Calculated properties

Task: estimate the DFT (PBEsol) result for CO2 (P3221).
Answer: calculated smallest direct gap 6.268 eV

Q: What does DFT (PBE) give for Pb3WO5BrCl (Cmcm) (ε_biax = -2% in the (010) plane)?
A: The volume is 20 Å³/atom.

Task: estimate the MACE-MPA-0+D3(BJ) (machine-learned potential) result for tetragonal Ruddlesden-Popper Sr3Hf2O7 (I4/mmm) (+1.6% biaxial strain in the (001) plane).
Answer: volume 15 Å³/atom

Q: What does DFT (PBEsol) give for Si4C3Ge (Amm2) (uniaxially strained by +2.4% along [010], zero transverse strain)?
A: The calculated band gap is 0.0 eV.

Task: estimate the GW (G0W0 from PBE) result for zinc-blende CdS (F-43m) (at 2 GPa).
Answer: calculated band gap 2.2 eV
When CdS (cubic, F-43m) at ambient pressure is measured, the band gap is 2.5 eV (298 K).

Task: estimate the BLYP result for diamond-cubic germanium (Fd-3m).
Answer: volume 26 Å³/atom
Experiment gives it a volume of 22.63 Å³/atom (diffraction).

Task: estimate the DFT (PBEsol) result for a sheet of Ba3SnO4 (uniaxially strained by +2% along a shortest lattice vector).
Answer: energy relative to the unstrained cell 1.213 meV/atom and uniaxial stress, positive in tension 0.524 N/m

Task: estimate the r2SCAN meta-GGA result for BaPbHfZrO6 (Pmmm) (+2% uniaxial strain along [010], other dimensions held).
Answer: energy relative to the unstrained cell 5.165 meV/atom and uniaxial stress, positive in tension 5.609 GPa